We ran r2SCAN0 on Zr-site La (La_{Zr}) in ZrNbO₄F in P222₁, no. 17 (substitution level 1/4) and found that its theoretical gap between filled and empty levels is 0.000 eV.

We ran SevenNet-l3i5 (machine-learned potential) on ScTlGeBr₆ in P312, no. 149 and found that its elastic constant C44 is 4.90 GPa, its Poisson's ratio (Hill average) is 0.339, its longitudinal speed of sound in a polycrystal is 2.162 km/s, its transverse speed of sound in a polycrystal is 1.066 km/s and its elastic Debye temperature is 107.5 K.

We ran MACE-MPA-0 (machine-learned potential) on a neutral missing Mn atom (V_{Mn}) in Mn₂Au₃ in Fmmm, no. 69 (30-atom cell, Mn-rich growth conditions) and found that its formation energy is 0.68 eV.

As measured, Tb2O3 (C2/m) has a volume of 14.19 Å³/atom (diffraction). When A-type Tb₂O₃ is calculated with SevenNet-0 (machine-learned potential), the volume is 14.0 Å³/atom.

We ran r2SCAN meta-GGA on a neutral missing Sb atom (V_{Sb}) in tetragonal Na₃SbS₄ (simulation box of 32 atoms) and found that its net spin moment of the cell is 3 μB and its largest spin moment on one atom is 0.535 μB.

When the (010) surface of Pb5CdSe6 in C2/m (19.1 Å film) is calculated with BLYP, the theoretical band gap is 0.68 eV.

We ran DFT (PBEsol) on a neutral C vacancy (next to 6 Ti) in Ti7MoC4 in R3m (24-atom cell) and found that its density of states within about 0.4 eV of the Fermi level is 0.795 states/eV per atom.

We ran r2SCAN+rVV10 on neutral antisite Sr on the Mn sublattice (Sr_{Mn}) in Sr₂MnTe₂F₂ in P-4m2, no. 115 (vs. pure elements, 28 atoms/cell) and found that its formation energy is -1.01 eV.

We ran r2SCAN+SOC on Ir-site W (W_{Ir}) in A15 V₃Ir (substitution level 1/8) and found that its density of states within about 0.4 eV of the Fermi level is 0.706 states/eV per atom.

When ordered GeS₀.₂₅Se₀.₅Te₀.₂₅ in Pm, no. 6 is calculated with DFT-LDA (remark: doubtful: it includes the strain energy of another functional's geometry), the formation energy is -0.18 eV/atom.

We ran HSE06 hybrid DFT on P-site Se (Se_{P}) in LaPd₅P in P4/mmm, no. 123 (substitution level 1/4) and found that its substitution energy is 0.94 eV.

When the (001) surface of ZrTiSn in I4/mmm (7.8 Å film) is calculated with PBEsol+SOC, the work function is 3.62 eV.